DFT results

formula & symmetry & case & method & remark & result & experiment \\
\hline
KFeO2 & Pbca & - & B3LYP & in its own antiferromagnetic order & magnetic moment 0.00 μB/atom & - \\
wurtzite gallium(III) nitride & - & at the r²SCAN equilibrium geometry & AFQMC, under hydrostatic pressure & in a supercell of 12 atoms, carried to the infinite crystal by the RPA & B0 196 GPa & bulk modulus = 210 GPa (isotropic average of measured elastic constants) \\
Dy2S3 & Pnma & - & PBE0 & 4f levels left out & computed minimum vertical gap between the valence and conduction bands 2.18 eV & band gap = 1.77 eV (orthorhombic) \\
GeP4Rb4S12 & C2/c, No. 15 & - & PBE+D3 & - & computed minimum vertical gap between the valence and conduction bands 2.02 eV & - \\
W5Si3-type pentavanadium trisilicide & - & - & SCAN & - & V spin magnetic moment ms 0.58 μB & - \\
AlC3Ta4 MAX phase & - & - & BLYP & the same as without the splitting, since it is a metal in BLYP & highest vibrational frequency at Γ including longitudinal-transverse optical splitting 638 cm^-1 & - \\
potassium zinc cyanide & Fd-3m, No. 227 & - & DFT-LDA & - & E_f -0.10 eV per atom & formation enthalpy = -100 kJ/mol (298 K) \\
chalcopyrite manganese germanium diphosphide & - & - & GGA-PBE & - & atomic volume 20.3 Å3/atom & - \\
titanium beryllide & I4/mmm, No. 139 & - & r²SCAN & - & binding energy per atom relative to free atoms 4.02 eV per atom & - \\
manganese(II) orthosilicate & Pnma, No. 62 & - & PBE+U & - & lattice parameter a 10.794 Å; cell length b 6.336 Å; unit-cell parameter c 4.967 Å & a = 10.601 Å (polycrystal, X-ray diffraction, on the paper's own axes) \\
ferroelectric LiTaO3 & R3c & - & optB88-vdW & - & atomic volume 10.7 Å3/atom & volume = 10.56 Å³/atom (diffraction) \\
LiFePO4 & Pnma & - & GGA-PBE & - & Fe spin magnetic moment ms 3.31 μB & ordered moment = 3.8 μB (olivine, for Fe, neutron diffraction) \\